Within TASK, BaCaF2Cl2 (P4mm) (-0.8% uniaxial strain along [001]) is found to have a computed Eg^dir of 6.878 eV. Within RPBE, NaLiTaNbO6 (R3) (uniaxial strain ε = +1% along [1-100]) is found to have a computed Eg^dir of 3.091 eV. Zr3Se2S4 (P-1) ((001) biaxial strain, ε = +1%) was studied in HSE06@PBE, where its computed Eg^dir equals 2.199 eV. Within mBJ, w-BN (P6_3mc) (+1.5% biaxial (10-10) strain at constant perpendicular cell length) is found to have a computed Eg^dir of 9.520 eV. Experimentally, BN (hexagonal (h-BN), P63/mmc) has a smallest direct gap of 6.45 eV (film, doped, 300 K, photocurrent excitation spectroscopy). Within TASK, GaAlO3 (R3m) ((11-20) biaxial strain, ε = +0.8%) is found to have a computed Eg^dir of 4.665 eV. Measurements on GaAlO3 (alloy, R-3c) find a band gap of 6.45 eV (film, XPS energy-loss onset). InAlN2 (P3m1) was studied in HSE06@PBE, where its computed Eg^dir equals 1.618 eV. When Al0.5In0.5N (alloy, wurtzite, P63mc) is measured, the optical gap is 2.56 eV (film, sputtered on sapphire, degenerate n-type 10^20-10^21 cm-3, Burstein-Moss shifted). alpha-NaAlO2 (R-3m) was studied in PBE0@PBE, where its computed Eg^dir equals 7.175 eV. A 2D sheet of PbBi2Te4 was studied in HSE06 hybrid DFT, where its computed Eg^dir equals 1.635 eV. matlockite-type CaFCl (external pressure of 2.5 GPa) was studied in r²SCAN+rVV10, where its computed Eg^dir equals 6.212 eV. LiGaS2 (P-3m1) (+1.5% biaxial strain in the (0001) plane) was studied in HSE06 hybrid DFT, where its computed Eg^dir equals 2.973 eV. In the lab, unstrained LiGaS2 (orthorhombic Pna21) shows a band gap of 4.15 eV (single crystal, optical absorption). RbAsF6 (R-3) (uniaxial strain ε = -2.4% along [0001]) was studied in HSE06@PBE, where its computed Eg^dir equals 7.669 eV. Within HSE06@PBE, NaCdBO3 (C2/c) is found to have a computed Eg^dir of 3.805 eV. Within rev-vdW-DF2, anatase TiO2 (uniaxial strain ε = +1.2% along [001]) is found to have a computed Eg^dir of 2.393 eV. Experiment gives unstrained TiO2 (anatase, I41/amd) a smallest direct gap of 3.5 eV. 4H-SiC (+2.4% biaxial (0001) strain at constant perpendicular cell length) was studied in GW (G₀W₀@PBE), where its computed Eg^dir equals 4.221 eV. When unstrained SiC (cubic, F-43m) is measured, the smallest direct gap is 6.0 eV (300 K). Within GW (G₀W₀@PBEsol), Sb2Se2Te (R-3m) is found to have a computed Eg^dir of 0.319 eV. Hf2N2S (P6_3/mmc) was studied in HSE06 hybrid DFT, where its computed Eg^dir equals 2.901 eV.